{"compound": "tetragonal lithium nickel phosphide LiNi₂P₂", "space_group": "I4/mmm", "system": "under biaxial strain of +1.5% in the (001) plane", "method": "PET-OMat-S (machine-learned potential)", "volume [Å³ per atom]": 13.3, "expt.": "unstrained LiNi2P2 (I4/mmm): volume = 13.04 Å³/atom (diffraction)"}
{"compound": "trigonal Si₅C", "space_group": "P3m1", "method": "r2SCAN+rVV10", "density of states within about 0.2 eV of the Fermi level [states/eV per atom]": 0.075}
{"compound": "monoclinic yttrium silver oxide YAgO₂", "space_group": "P2/m", "method": "DD-RSH-CAM+SOC", "theoretical smallest direct gap [eV]": 3.995}
{"compound": "tetragonal AgLaZnIn₂ intermetallic", "space_group": "I4mm", "system": "at the lattice parameters of MgLaZnIn₂", "method": "r2SCAN", "theoretical band gap [eV]": 0.00}
{"compound": "trigonal W₂Al intermetallic", "space_group": "P-3m1", "method": "LDA", "lowest optical phonon at the zone centre (negative if imaginary) [cm⁻¹]": 155.4}
{"compound": "orthorhombic Ga₂In₂As₃Sb", "space_group": "Cmm2", "method": "r2SCAN", "density [g/cm³]": 5.480, "mean distance to the nearest neighbour [Å]": 2.553, "lattice constant a [Å]": 8.449, "lattice constant b [Å]": 8.492, "lattice constant c [Å]": 6.044, "mean distance from As to its 4 nearest neighbours [Å]": 2.576}
{"compound": "trigonal TiAs₂O₆Br₂", "space_group": "P-3", "method": "evGW0@r2SCAN", "remark": "doubtful: the cells may differ in a second way, such as a distortion that only some of them made, so their differences needn't come from the stated change", "theoretical smallest direct gap [eV]": 4.516}
{"compound": "tetragonal LuCuIn₃ intermetallic", "space_group": "I4mm", "method": "PET-MAD-S 1.6 (machine-learned potential)", "lowest optical phonon at the zone centre (negative if imaginary) [cm⁻¹]": 44.66}
{"compound": "tetragonal ordered ZnS₀.₈Te₀.₂", "space_group": "I-4", "method": "B3LYP", "theoretical band gap [eV]": 3.22}
{"compound": "monoclinic Cu₄Cs₄TeSe₃", "space_group": "Cm", "method": "PBEsol", "transverse speed of sound in a polycrystal [km/s]": 1.154, "elastic Debye temperature [K]": 116.1}
{"compound": "tetragonal Ti₂NiAu intermetallic", "space_group": "P4mm", "system": "under biaxial strain of -2.4% in the (100) plane", "method": "SCAN", "density of states within about 0.2 eV of the Fermi level [states/eV per atom]": 0.790, "mean Fermi velocity [10⁵ m/s]": 2.830}
{"compound": "monoclinic Sn₂Cd₂AsP₂Sb", "space_group": "C2", "method": "r2SCAN", "volume [Å³ per atom]": 28.4}
{"compound": "KAgO2", "space_group": "C2/c", "method": "MACE-MPA-0 (machine-learned potential)", "volume [Å³ per atom]": 20.9}
{"compound": "rhombohedral ZnCd₄SeTe₄", "space_group": "R3m", "method": "WC", "volume [Å³ per atom]": 31.4}
{"compound": "tetragonal indium manganese phosphide InMnP", "space_group": "P4/nmm", "system": "at the lattice parameters of MgMnP", "method": "HSE06", "remark": "doubtful", "lowest optical phonon at the zone centre (negative if imaginary) [cm⁻¹]": 87.57}
{"compound": "monoclinic indium mercury bismuth arsenide InHgBi₂As₂", "space_group": "Pm", "system": "at the lattice parameters of CdHgBi₂As₂", "method": "AM05", "density of states within about 0.2 eV of the Fermi level [states/eV per atom]": 0.445}
{"compound": "Ca2HfZrSbP3", "space_group": "Pm", "system": "+0.5% biaxial strain in the (001) plane", "method": "HSE06", "volume [Å³ per atom]": 22.8}
{"compound": "tetragonal Ga₂InPSb₂", "space_group": "I-4m2", "method": "PBEsol", "remark": "doubtful", "lattice thermal conductivity along the c axis at 300 K [W/(m K)]": 6.174}
{"compound": "orthorhombic ordered W₀.₅Mo₀.₅Pt", "space_group": "Pmmm", "method": "HSEsol", "density of states within about 0.2 eV of the Fermi level [states/eV per atom]": 0.563, "mean Fermi velocity [10⁵ m/s]": 5.533}
{"compound": "Sc3GaAlN5", "space_group": "I4mm", "method": "PBEsol", "volume [Å³ per atom]": 10.4}
{"compound": "tetragonal MgCa₂NAs", "space_group": "P4/mmm", "method": "PET-OMat-S (machine-learned potential)", "bulk modulus [GPa]": 66}
{"compound": "rhombohedral Zn₂Cd₃S₃Se₂", "space_group": "R3m", "method": "Stillinger-Weber (force field)", "remark": "without LO-TO splitting", "highest zone-center phonon frequency [cm⁻¹]": 425}
{"compound": "orthorhombic HgCu₂GeS₂Te₂", "space_group": "Fmm2", "system": "under biaxial strain of -0.8% in the (010) plane", "method": "PET-OMat-S (machine-learned potential)", "lowest optical phonon at the zone centre (negative if imaginary) [cm⁻¹]": 24.79}
{"compound": "half-Heusler RuNbSb", "method": "PBEsol on HSE06 bands + spin-orbit coupling", "electron mobility at 300 K (mean over directions) [cm²/(V s)]": 419.0, "hole mobility at 300 K (mean over directions) [cm²/(V s)]": 110.7}